- Al1 Bi3 Ga3 P1 [Pmm2]: vdW-DF3-opt1 atomic volume 29 Å³/atom
- CaMgHg2Zn3S7 [Cm], at 0.5 GPa: DFT-PBEsol atomic volume 23 Å³/atom
- Au3 Co1 Ni4 [Cmmm]: HISS (remark: doubtful: the cell isn't fully relaxed) atomic volume 14 Å³/atom
- Al4 Cu1 Ti2 [R-3m]: SevenNet-0 (machine-learned potential) (remark: doubtful: it relaxed to a cell whose proportions differ from the given one's by over 8%) atomic volume 16 Å³/atom
- Ag2 Ba1 F2 Pb1 Te2 [P4mm]: PET-MAD-S 1.6 (machine-learned potential) atomic volume 24 Å³/atom
- BAlAs2 [P3m1]: DFT-HSE06 atomic volume 18 Å³/atom
- Ga1 Ir2 Mn1 [P4/mmm], spin-parallel state: OFR2 atomic volume 14 Å³/atom
- Mg2 Ni9 Sc1 [R-3m], biaxial ε_∥ = +1%, (0001) plane: PET-OMat-S (machine-learned potential) atomic volume 13 Å³/atom
- Be3 Hg1 Se4 [P-43m]: SCAN atomic volume 20 Å³/atom
- N3 P1 Zn2 [Cmc21], uniaxial [100] strain of +2.4%: PET-OMAD-S (machine-learned potential) atomic volume 11 Å³/atom
- Cr2 S4 Zr1 [C2/m], alternating spin-up and spin-down (010) planes: DFT-PBEsol atomic volume 17 Å³/atom
- Co8 Pt1 Rh1 [P4/m], biaxial ε_∥ = +2%, (001) plane: DFT-PBEsol atomic volume 11 Å³/atom
- elemental sulfur [I4/mmm]: rVV10 atomic volume 23 Å³/atom; vs measured: S (Fddd): volume 25.76 Å³/atom (298 K, diffraction)
- S4 Se1 Te1 Ti3 [P3m1], 8 GPa: r²SCAN+D3(BJ) atomic volume 18 Å³/atom
- Rb3CrTe4 [I-43m], -0.5% biaxial strain in the (001) plane: MACE-MPA-0 (machine-learned potential) atomic volume 44 Å³/atom
- Hf2 N4 Sc3 [R-3m], uniaxial [0001] strain of +0.5%: r²SCAN+D3(BJ)-ATM atomic volume 13 Å³/atom
- Hf1 Mg1 Te4 Tl2 [P4/nbm]: DFT-PBEsol atomic volume 31 Å³/atom
- Al5 Cu3 Ir1 Ru1 [Cm]: SevenNet-0 (machine-learned potential) atomic volume 15 Å³/atom
- Nb1 Si4 Ti2 V1 [Pmmm], biaxial ε_∥ = -4.5%, (010) plane: OFR2 atomic volume 14 Å³/atom
- Ga2 S2 Te1 [I41md], uniaxial [100] strain of +1%: DFT-PBEsol atomic volume 25 Å³/atom
- Mo1 Nb2 Se4 Te2 [P3m1], uniaxial [1-100] strain of -1.5%: r²SCAN+rVV10 atomic volume 24 Å³/atom
- Al2PAs [R-3m]: GFN1-xTB (tight binding) atomic volume 23 Å³/atom
- C5H12Cl2N2Pd [P212121], at 3 GPa: r²SCAN+rVV10 atomic volume 8 Å³/atom; vs measured: C5H12Cl2N2Pd (P212121) at ambient pressure: volume 10.13 Å³/atom (150 K, diffraction)
- lanthanum stannate pyrochlore: PET-OMAD-S (machine-learned potential) atomic volume 14 Å³/atom
- Al1 Cr5 Ga1 Mo1 [Pmm2], biaxial ε_∥ = +2.4%, (001) plane: DFT-r2SCAN atomic volume 13 Å³/atom
- TaAlGe [Cmcm]: DFT-r2SCAN atomic volume 16 Å³/atom
- Cs2 S4 Sr1 Zn2 [C2/m]: PET-MAD-S 1.6 (machine-learned potential) atomic volume 28 Å³/atom
- ordered Ga0.4Al0.6P [Cm]: MACE-MPA-0+D3(BJ) (machine-learned potential) atomic volume 20 Å³/atom
- Mg3Hg2Se5 [I-4m2]: DFT-HSE06 atomic volume 28 Å³/atom
- Sn6GeSi5 [P3m1]: DFT-r2SCAN atomic volume 27 Å³/atom
- Cr3Si [Pm-3n], +1% biaxial strain in the (001) plane: DFT-PBEsol atomic volume 11 Å³/atom; vs measured: unstrained Cr3Si (Pm-3n): volume 11.81 Å³/atom (diffraction)
- Ag2GaBiGeO6 [C2]: DFT-r2SCAN atomic volume 15 Å³/atom